Computed values

Within BLYP, zinc blende CoN (+2% biaxial strain in the (110) plane, other dimensions held) is found to have a near-Fermi-level density of states (DOS, window half-width ≈ 0.2 eV) of 0.819 states/eV per atom, an average v$_{F}$ of 4.520 10⁵ m/s, a strain-induced change in total energy of 11.44 meV atom⁻¹ and an avg. in-plane stress (+ = tension) of 8.827 GPa.

Within hybrid DFT (HSE06), YCuAlGa (Cmc21) is found to have a bulk modulus B$_{0}$ of 86 GPa.

Within DFT (PBEsol), tetragonal MgLaYAl (P4/nmm, No. 129) is found to have a near-Fermi-level density of states (DOS, window half-width ≈ 0.4 eV) of 0.801 states/eV per atom and a total-energy difference E − E(ordered F$\bar{4}$3m) of 21.34 meV atom⁻¹.

monoclinic CoPdNi$_{2}$Si$_{4}$ (Pm, No. 6) (+3% biaxial strain in the (001) plane, other dimensions held) was studied in hybrid DFT (HSE06), where its near-Fermi-level density of states (DOS, window half-width ≈ 0.2 eV) equals 0.165 states/eV per atom.

Within r2SCAN+SOC, Nb3Ru4Zn (R-3m) is found to have a calculated band gap of 0.00 eV.

Within hybrid DFT (HSE06), triclinic Co$_{2}$Ni$_{3}$Pt$_{5}$Cu$_{6}$ (P1, No. 1) (P1 order with 62% unlike pairs) is found to have a near-Fermi-level density of states (DOS, window half-width ≈ 0.4 eV) of 0.306 states/eV per atom, a spin polarisation of the electronic states near the Fermi level of -15.41 % and a maximum local spin moment of 2.357 μ_B.

Within hybrid DFT (HSE06), trigonal Ga$_{4}$NAs$_{3}$ (P3m1, No. 156) (on the lattice of Ga4NP3) is found to have a near-Fermi-level density of states (DOS, window half-width ≈ 0.2 eV) of 0.035 states/eV per atom.

Within vdW-DF2, tetragonal Sr$_{2}$PdCd (P4/mmm, No. 123) (remark: without LO-TO splitting) is found to have an ω$_{max}$(Γ) of 130 1/cm.

Within hybrid DFT (HSE06), monoclinic ordered Hg$_{0.5}$Mg$_{0.5}$S$_{0.75}$Te$_{0.25}$ (Cm, No. 8) is found to have a threshold energy for strong absorption (10 per micrometer) of 2.552 eV, a reflectance (589 nm) of 21.13 %, a refractive index at 589 nm of 2.660, an extinction coefficient at 589 nm of 0.306, a refractive index at 193 nm of 2.597 and an extinction coefficient at 193 nm of 1.385.

Ni3In (P63/mmc) was studied in r2SCAN+rVV10, where its near-Fermi-level density of states (DOS, window half-width ≈ 0.2 eV) equals 0.845 states/eV per atom, its spin polarisation of the electronic states near the Fermi level equals -60.08 % and its maximum local spin moment equals 0.325 μ_B.

Within HISS, C8H10N2 (P21/c) (at 8 GPa) (remark: doubtful) is found to have an effective mass of electrons of 1.13 m_0.

Within PET-OMAD-S (machine-learned potential), monoclinic SnCd$_{5}$SeTe$_{5}$ (Cm, No. 8) is found to have a Hill-averaged shear modulus G$_{H}$ of 22.82 GPa, a Young's modulus (Voigt–Reuss–Hill average) of 59.58 GPa, a Hill-averaged Poisson ratio of 0.306, a longitudinal sound velocity v$_{l}$ (polycrystalline) of 3.357 km s⁻¹, a transverse elastic wave velocity in the polycrystal of 1.776 km s⁻¹ and an elastic Debye temperature θ$_{D}$ of 197.7 K.

Within WC, cubic RuRhPtAl (F$\bar{4}$3m, No. 216) is found to have a calculated band gap of 0.00 eV.

Experiment gives AgAlSe2 (I-42d) a volume of 23.83 Å³/atom (diffraction). Within DFT (r2SCAN), AgAlSe2 (P-4m2) is found to have a volume of 24.5 Å³ per atom.

tetragonal TiNbN$_{2}$ (P4/mmm, No. 123) (+1.6% biaxial strain in the (001) plane, other dimensions held) was studied in DFT (r2SCAN), where its near-Fermi-level density of states (DOS, window half-width ≈ 0.2 eV) equals 0.478 states/eV per atom, its average v$_{F}$ equals 7.740 10⁵ m/s and its avg. in-plane stress (+ = tension) equals 11.24 GPa.

Within DFT (PBEsol), triclinic Ag$_{2}$HgGeSOTe$_{2}$ (P1, No. 1) (+1% biaxial strain in the (001) plane) is found to have a strain component in the direction normal to (001) of -1.435 %.

Within DFT (r2SCAN), tetragonal Co$_{2}$IrNi$_{3}$Ga$_{2}$ (P$\bar{4}$m2, No. 115) (+1.5% biaxial strain in the (001) plane) is found to have a strain component in the direction normal to (001) of -2.038 %.

rhombohedral NiZnCl$_{6}$ (R$\bar{3}$, No. 148) was studied in DFT (r2SCAN), where its effective mass of electrons equals 1.26 m_0.

Within DFT (PBEsol), tetragonal MnFe$_{2}$PtPd$_{2}$ (P4mm, No. 99) is found to have an E$_{f}$ of -0.09 eV/atom.

cubic MnFe$_{11}$Ir$_{4}$ (Pm$\bar{3}$m, No. 221) (+1.6% biaxial strain in the (001) plane) was studied in DFT (r2SCAN), where its density ρ equals 11.46 g/cc, its mean nearest-neighbour distance equals 2.553 Å, its minimum first-shell coordination distance d$_{min}$ of Ir equals 2.539 Å, its maximum first-shell Ir–neighbour separation r$_{max}$ equals 2.582 Å and its strain component in the direction normal to (001) equals -1.884 %.

Within PET-MAD-S 1.6 (machine-learned potential), trigonal TaTi$_{3}$Bi$_{2}$P$_{2}$ (P3m1, No. 156) (remark: without LO-TO splitting) is found to have an ω$_{max}$(Γ) of 410 1/cm.

orthorhombic ordered Ta$_{0.5}$Nb$_{0.5}$W$_{3}$ (Cmmm, No. 65) was studied in hybrid DFT (HSE06), where its lowest optical-branch frequency at the BZ center (negative for an imaginary mode) equals 146.7 1/cm.

Within DFT (r2SCAN), cubic SrMnIn$_{3}$ (Pm$\bar{3}$m, No. 221) is found to have a volume of 27.2 Å³ per atom.

tetragonal Ba$_{2}$Cu$_{2}$AsSbF$_{2}$ (P4mm, No. 99) (+1.2% biaxial strain in the (001) plane) was studied in DFT (r2SCAN), where its unit-cell parameter a equals 4.378 Å, its cell parameter along the c axis equals 9.105 Å, its density ρ equals 6.055 g/cc, its mean nearest-neighbour distance equals 2.574 Å, its minimum first-shell coordination distance d$_{min}$ of F equals 2.641 Å and its maximum first-shell F–neighbour separation r$_{max}$ equals 2.664 Å.